According to r2SCAN+U, CrF8Mn2Na (No. 65) has a manganese site moment of 4.22 μB and a chromium site moment of 2.46 μB.
According to r2SCAN+U, SrLaFe2O6 (R32) has an iron site moment of 3.76 μB.
According to r2SCAN, SrUS3 (Pnma) has a uranium site moment of 1.93 μB.
At the r2SCAN+rVV10 level, Cl5LiPuTl (No. 15) shows a plutonium site moment of 4.70 μB.
At the r2SCAN level, As3In3Y10 (No. 189) shows an arsenic site moment of -0.03 μB.
At the r2SCAN level, B3IrU (No. 194) shows a uranium site moment of 1.28 μB and an iridium site moment of 0.06 μB.
According to r2SCAN, Ba12CaSr6 (No. 148) has a strontium site moment of 0.05 μB and a calcium site moment of -0.17 μB.
According to r2SCAN, FePt6Rh (No. 123) has an iron site moment of 3.53 μB and a rhodium site moment of 0.91 μB.
At the r2SCAN+U+rVV10 level, AgCuNpCl6 (P-31c) shows a neptunium site moment of 2.89 μB.
According to r2SCAN+U, KSrNpCl6 (P-31c) has a neptunium site moment of 3.70 μB.
According to r2SCAN+U, F8Mn2MoNa (No. 65) has a manganese site moment of 4.23 μB and a molybdenum site moment of -1.74 μB.
At the r2SCAN+U level, K2NiRhF6 (I4/mmm) shows a nickel site moment of 1.71 μB and a rhodium site moment of -0.65 μB.
At the r2SCAN+U+rVV10 level, C6H12CuN6O10 (P-1) shows a copper site moment of 0.74 μB.
At the r2SCAN level, Ca5N8Pa3 (No. 166) shows a protactinium site moment of 0.09 μB.
At the r2SCAN+U level, Li2AgVCl6 (R3) shows a vanadium site moment of 1.77 μB.
At the r2SCAN level, Sc5CoCu2 (Pbam) shows a cobalt site moment of -0.61 μB.
According to r2SCAN+rVV10, I6In2KPu (No. 146) has a plutonium site moment of 4.93 μB.
According to r2SCAN, Ce2N6NpTa (No. 14) has a cerium site moment of 0.45 μB and a neptunium site moment of 1.12 μB.
According to r2SCAN+rVV10, CuPt2F12 (P-1) has a copper site moment of 1.00 μB and a platinum site moment of 0.27 μB.
According to r2SCAN, Co9TiV2 (No. 123) has a titanium site moment of -0.55 μB and a vanadium site moment of -1.17 μB.
At the r2SCAN level, YSc2ZnC (P4/mmm) shows an yttrium site moment of 0.06 μB, a scandium site moment of 0.04 μB and a zinc site moment of 0.11 μB.
According to r2SCAN, SrLaNi10 (Pmmm) has a strontium site moment of -0.04 μB and a lanthanum site moment of -0.09 μB.
At the r2SCAN+U level, CsCuInO18P6 (No. 2) shows a copper site moment of 0.79 μB.
At the r2SCAN level, Ti2PdCuGa2 (P-6m2) shows a titanium site moment of 0.65 μB, a palladium site moment of 0.05 μB and a copper site moment of 0.06 μB.
According to r2SCAN+rVV10, K2MoRbS4 (No. 5) has a molybdenum site moment of 0.57 μB.
According to r2SCAN, F6NaRb2Zn (No. 225) has a zinc site moment of 0.27 μB and a fluorine site moment of 0.12 μB.
According to r2SCAN, F6MgRe (No. 148) has a rhenium site moment of 1.49 μB and a fluorine site moment of 0.07 μB.
According to r2SCAN+U+rVV10, Cl9KMn2Rb3 (No. 164) has a manganese site moment of 4.16 μB.
According to r2SCAN, MnNi2V (No. 123) has a vanadium site moment of -1.60 μB, a manganese site moment of 3.10 μB and a nickel site moment of 0.32 μB.
At the r2SCAN level, FeNi3 (No. 12) shows an iron site moment of 3.04 μB. Experimentally, FeNi3 (Pm-3m) has an ordered moment of 2.75 μB (for Fe, neutron diffraction).
At the r2SCAN level, CrSiTi (No. 189) shows a titanium site moment of -0.45 μB and a chromium site moment of 1.73 μB.
According to r2SCAN+U, RaSrCrAmO6 (C2/c) has a chromium site moment of -2.46 μB and an americium site moment of 3.84 μB.